First-principles data

Q: What does DFT (LDA) give for SnGe2SiO8 (C2/m)?
A: The electron effective mass m* is 0.28 m0.

Q: What does vdW-DF-C09 give for trigonal Te (P3_121)?
A: The atomic volume is 32.3 Å3/atom.
In experiments on Te (P3121), the volume is 33.94 Å³/atom (diffraction).

Q: What does DFT (r2SCAN) give for Na2NiO2 (Immm) (uniaxially strained by +2% along [100]) (remark: without LO-TO splitting)?
A: The highest optical phonon frequency at Γ is 607 1/cm.

Task: estimate the DFT (LDA) result for Heusler FeCo2Ge (Fm-3m) (at p = 2.5 GPa).
Answer: computed VBM–CBM gap 0.00 eV

Task: estimate the DFT (PBE) result for Li2NiIn (P-43m).
Answer: atomic volume 15.3 Å3/atom

Q: What does PBE+D3(BJ) give for Mo3ReS8 (P-6m2)?
A: The near-Fermi-level density of states (DOS, window half-width ≈ 0.4 eV) is 0.257 states/eV per atom.

Task: estimate the AM05 result for Ga2CS (R3m) (uniaxially strained by -1% along [0001]).
Answer: strain energy per atom 0.633 meV atom⁻¹ and uniaxial normal stress (compression negative) -1.318 GPa

Task: estimate the MACE-MPA-0 (machine-learned potential) result for YSc2In2N5 (R3m) (remark: without LO-TO splitting).
Answer: highest optical phonon frequency at Γ 563 1/cm

Task: estimate the revPBE+D3(BJ) result for ordered HgSe0.5S0.5 (P-4m2) (remark: without LO-TO splitting).
Answer: highest optical phonon frequency at Γ 229 1/cm

Q: What does SevenNet-0 (machine-learned potential) give for BaSrZr2O6 (Amm2) (-1.2% uniaxial strain along [001])?
A: The atomic volume is 15.0 Å3/atom.

Q: What does DFT (PBE) give for ordered InSe0.5S0.5 (Pmn2_1) ((001)-plane biaxial strain: +1.6%)?
A: The atomic volume is 28.4 Å3/atom.

Q: What does DFT (LDA) give for CuAu-ordered In0.5Ga0.5Sb (P-4m2) ((001)-plane biaxial strain: -2%) (remark: without LO-TO splitting)?
A: The highest optical phonon frequency at Γ is 214 1/cm.

Q: What does DFT (PBE) give for La4SbBi3 (Pm-3m)?
A: The atomic volume is 36.3 Å3/atom.

Task: estimate the DFT (PBEsol) result for Ir3Pt (Pm-3m) (remark: doubtful).
Answer: ⟨v_F⟩ 4.637 10⁵ m/s

Q: What does optB88-vdW give for t-Se?
A: The computed lowest direct bandgap is 0.637 eV.
Measurements on it find a smallest direct gap of 1.95 eV (at an unstated temperature).

Q: What does DFT (LDA) give for MnFe2Ni3 (C2/m) (uniaxially strained by -3% along [100])?
A: The near-Fermi-level density of states (DOS, window half-width ≈ 0.2 eV) is 1.243 states/eV per atom, the spin polarization near the Fermi level is -2.11 % and the maximum local spin moment is 2.309 μB.